DFT results

Q: What does GGA-PBEsol give for BiAlO3 (R3m) (+0.5% biaxial strain in the (0001) plane)?
A: The volume is 11.2 Å³ per atom.

Q: What does GGA-PBEsol give for TaNbMoP3 (P-6)?
A: The volume is 15.1 Å³ per atom.

Task: estimate the GGA-PBEsol result for W2GaCuO8 (C2/c).
Answer: volume 10.7 Å³ per atom

Measurements on Ti (P63/mmc) find a volume of 17.66 Å³/atom (diffraction).
Q: What does PET-OMat-S (machine-learned potential) give for alpha-Ti?
A: The volume is 17.3 Å³ per atom.

When unstrained CrPO4 (Imma) is measured, the volume is 11.74 Å³/atom (diffraction).
Task: estimate the GGA-PBEsol result for beta-CrPO4 (-3% biaxial strain in the (001) plane) (remark: not the ground state).
Answer: volume 9.9 Å³ per atom

Q: What does GGA-PBE give for ordered AlP0.2Sb0.8 (R3m)?
A: The volume is 28.3 Å³ per atom.

Task: estimate the LDA result for NbPb2ScO6 (Pmm2) (-1.6% uniaxial strain along [010]).
Answer: volume 13.1 Å³ per atom

Task: estimate the rev-vdW-DF2 result for AgBiNCl (R3m).
Answer: volume 19.5 Å³ per atom

When InNi2 (P63/mmc) is measured, the volume is 12.97 Å³/atom (diffraction).
Task: estimate the GGA-PBE result for hexagonal InNi2.
Answer: volume 14.1 Å³ per atom

Task: estimate the GGA-PBE result for In3YN4 (C2/m).
Answer: volume 13.6 Å³ per atom

Task: estimate the GGA-PBE result for HgAsSe2 (R-3m).
Answer: volume 23.8 Å³ per atom

Task: estimate the rev-vdW-DF2 result for ordered GeS0.5Se0.5 (R-3m).
Answer: volume 21.7 Å³ per atom